Simulation summary

Task: estimate the OFR2 result for C3H5ClN2Se in P21/c.
Answer: computed smallest valence-to-conduction band gap at the same k-point 3.905 eV

Q: What does DFT (LDA) give for 8H-SiC (biaxially strained by -2.4% in the (11-20) plane, cell otherwise fixed)?
A: The computed smallest valence-to-conduction band gap at the same k-point is 2.783 eV.
Measurements on unstrained SiC (cubic, F-43m) find a smallest direct gap of 6.0 eV (300 K).

Q: What does hybrid DFT (HSE06) give for HfSn2SiO8 in Pmmn?
A: The computed smallest valence-to-conduction band gap at the same k-point is 3.717 eV and the median energy of optical excitations is 11.49 eV.

Q: What does M08-SO give for C2H3AuClN in P21/m (at a pressure of 1 GPa)?
A: The computed smallest valence-to-conduction band gap at the same k-point is 6.858 eV.

Task: estimate the evGW0@PBEsol result for Rb2CuBr7 in I4/mmm.
Answer: computed smallest valence-to-conduction band gap at the same k-point 1.994 eV

Task: estimate the DFT (r2SCAN) result for C2Cl6Zn in P21/c (at a pressure of 2 GPa).
Answer: computed smallest valence-to-conduction band gap at the same k-point 3.771 eV

Task: estimate the DFT (r2SCAN) result for Li9BiSb2 in Immm ((001) biaxial strain, ε = +0.75%).
Answer: computed smallest valence-to-conduction band gap at the same k-point 1.074 eV

Task: estimate the hybrid DFT (HSE06) result for RbKNaP in P63mc.
Answer: computed smallest valence-to-conduction band gap at the same k-point 0.883 eV and harmonic average of the effective mass of holes over crystal directions 0.984 m_e

Task: estimate the r2SCAN+rVV10 result for AlB2N3 in Cm (at a pressure of 1.5 GPa).
Answer: computed smallest valence-to-conduction band gap at the same k-point 3.517 eV

Task: estimate the TPSS result for PbS2 in P21/c.
Answer: computed smallest valence-to-conduction band gap at the same k-point 1.211 eV

Task: estimate the hybrid DFT (HSE06) result for a two-dimensional crystal of ordered Sn0.5Ge0.5O2.
Answer: computed smallest valence-to-conduction band gap at the same k-point 4.864 eV

Task: estimate the r2SCAN+D3(BJ) result for C22H18B2 in P21/c (at 2 GPa).
Answer: computed smallest valence-to-conduction band gap at the same k-point 2.249 eV

Q: What does PBEsol+D3 give for ordered SrSe0.25Te0.75 in Cmmm (uniaxial [100] strain of +2.4%, laterally clamped)?
A: The computed smallest valence-to-conduction band gap at the same k-point is 1.682 eV.

Q: What does mTASK give for 4H-SnS2 (uniaxial [11-20] strain of +2%, laterally clamped)?
A: The computed smallest valence-to-conduction band gap at the same k-point is 2.687 eV.
In the lab, unstrained SnS2 (P-3m1) shows a smallest direct gap of 2.88 eV (optical measurement).

Task: estimate the N12-SX result for Tl3AgH4 in Imm2.
Answer: computed smallest valence-to-conduction band gap at the same k-point 1.714 eV

Q: What does SCAN+rVV10 give for SnWS3Se in R3m (remark: doubtful: the gap is so narrow that the bands may be crossed or inverted)?
A: The computed smallest valence-to-conduction band gap at the same k-point is 1.219 eV.

Task: estimate the HISS result for YI3 in P63/m (cell parameters taken from NpI3).
Answer: computed smallest valence-to-conduction band gap at the same k-point 3.395 eV

Task: estimate the TASK result for C2I4O2Pt2 in C2/c (at a pressure of 4 GPa).
Answer: computed smallest valence-to-conduction band gap at the same k-point 1.898 eV

Q: What does HSE06+D3 give for Lu2S3 in R-3m ((0001) biaxial strain, ε = +1%)?
A: The computed smallest valence-to-conduction band gap at the same k-point is 3.599 eV, the harmonic average of the effective mass of holes over crystal directions is 0.798 m_e, the strain energy per atom is 1.599 meV per atom and the direction-averaged in-plane stress σ_ip (positive for tension) is 1.212 GPa.

Task: estimate the r2SCAN+rVV10 result for LaAu2ScO4 in C2/m.
Answer: computed smallest valence-to-conduction band gap at the same k-point 2.677 eV

Q: What does evGW@r2SCAN give for In2Ga2B4AsP7 in P1 (P1 order with 32% unlike pairs) (remark: doubtful: a label or description may not fit the structure that was computed)?
A: The computed smallest valence-to-conduction band gap at the same k-point is 1.106 eV.

Task: estimate the r2SCAN+D3(BJ) result for C6NH6Br3 in P21/m (biaxially strained by -3% in the (001) plane, cell otherwise fixed).
Answer: computed smallest valence-to-conduction band gap at the same k-point 3.705 eV

Q: What does DD-r2SCANH give for MgLi2SiS4 in I-42m?
A: The computed smallest valence-to-conduction band gap at the same k-point is 5.347 eV.

Q: What does optB86b-vdW give for C6H10N2O4 in Ibam (at 6 GPa)?
A: The computed smallest valence-to-conduction band gap at the same k-point is 1.509 eV.

Task: estimate the hybrid DFT (HSE06) result for delafossite CuInO2 (shear strain of +4.5% between the [1-100] and [11-20] directions).
Answer: computed smallest valence-to-conduction band gap at the same k-point 2.620 eV, strain energy per atom 4.925 meV per atom and shear component of the stress tensor 2.553 GPa

Q: What does evGW@r2SCAN give for Y2CN2O2 in P63/mmc?
A: The computed smallest valence-to-conduction band gap at the same k-point is 5.836 eV.

Task: estimate the DFT (LDA) result for C6H6N2O4S in Cc.
Answer: computed smallest valence-to-conduction band gap at the same k-point 2.680 eV

Q: What does r2SCANh give for PbGeSi4N8 in I-4 (shear strain of +4.5% between the [100] and [001] directions)?
A: The computed smallest valence-to-conduction band gap at the same k-point is 3.249 eV.

Task: estimate the r2SCAN+rVV10 result for HfSSe in P63mc (uniaxial [1-100] strain of +1.5%, laterally clamped).
Answer: computed smallest valence-to-conduction band gap at the same k-point 1.823 eV

Task: estimate the DD-RSH-CAM result for Mg2GeO4 in Fd-3m (at a pressure of 5 GPa).
Answer: computed smallest valence-to-conduction band gap at the same k-point 7.488 eV
In experiments on Mg2GeO4 (spinel, Fd-3m), the optical gap is 5.1 eV (film, spectroscopic ellipsometry).

Q: What does hybrid DFT (HSE06) give for In3Ga4BN8 in P3m1?
A: The computed smallest valence-to-conduction band gap at the same k-point is 1.398 eV.

Q: What does DD-r2SCANH give for N in P63/mmc ((0001) biaxial strain, ε = -2%)?
A: The computed smallest valence-to-conduction band gap at the same k-point is 14.44 eV.
Measurements on N2 (Pa-3) find an optical gap of 8.5 eV (film, 6 K, VUV absorption).